{"compound": "KNaBe₂N₂", "space_group": "Aea2", "method": "DFT-PBE", "mean atomic volume [A^3/atom]": 14}
{"compound": "skippenite (Bi₂TeSe₂)", "space_group": "R-3m", "method": "DFT-HSE06", "calculated bandgap [eV]": 1.2, "expt.": "Bi2TeSe2 (alloy, R-3m): band gap 0.25 eV (ARPES at 10-80 K)"}
{"compound": "K₂B₃H₁₁", "space_group": "Cm", "method": "DFT-PBE", "calculated bandgap [eV]": 6.1}
{"compound": "Sr₃SCl₄", "space_group": "P3m1", "method": "DFT-r2SCAN", "net magnetization [Bohr magnetons per atom]": 0.0}
{"compound": "Zn₂NiMn₃O₈", "space_group": "C2/m", "method": "DFT-r2SCAN", "maximum atomic magnetic moment μ_max [μB]": 3.27, "saturation magnetisation μ_0M_s [T]": 0.72, "absolute spin polarisation at the Fermi level [%]": 100, "energy advantage of parallel spin alignment over the best alternative arrangement [meV per magnetic atom]": -15}
{"compound": "CoAsO₄", "space_group": "I-4", "system": "element: Li", "method": "r2SCAN+U", "calculated E_g (Li-filled) [eV]": 3.19}
{"compound": "PdPtB", "space_group": "Fdd2", "method": "DFT-r2SCAN", "net magnetization [Bohr magnetons per atom]": 0.0}
{"compound": "AuXeF₅", "space_group": "Cm", "method": "r2SCAN+D4", "lattice energy [kJ mol⁻¹]": 127.4}
{"compound": "RhOF", "space_group": "Pmmn", "method": "r2SCAN+D4", "calculated density [g/cc]": 6.65}
{"compound": "cubic perovskite KOsO₃", "method": "r2SCAN linear response, Monte Carlo", "Néel temperature from linear-response theory [K]": 789}
{"compound": "PNH₂I₄", "space_group": "P1", "method": "optB86b-vdW", "calculated density [g/cc]": 4.27, "energy relative to competing phases [meV per atom]": 221}
{"compound": "Eu₂HfO₄", "space_group": "P2₁/c", "method": "DFT-r2SCAN", "maximum atomic magnetic moment μ_max [μB]": 6.65, "saturation magnetisation μ_0M_s [T]": 1.56, "energy advantage of parallel spin alignment over the best alternative arrangement [meV per magnetic atom]": 3}
{"compound": "B4SeS3", "space_group": "P-3m1", "method": "DFT-r2SCAN", "ΔH_f [eV atom⁻¹]": -0.4}
{"compound": "TlPuO₃", "space_group": "P4/mbm", "method": "DFT-r2SCAN", "ΔH_f [eV atom⁻¹]": -2.3}
{"compound": "PdAl₂S₄", "space_group": "Fddd", "method": "DFT-r2SCAN", "mean atomic volume [A^3/atom]": 25}
{"compound": "HfGe₂O₆", "space_group": "P-31m", "method": "DFT-PBE", "net magnetization [Bohr magnetons per atom]": 0.0}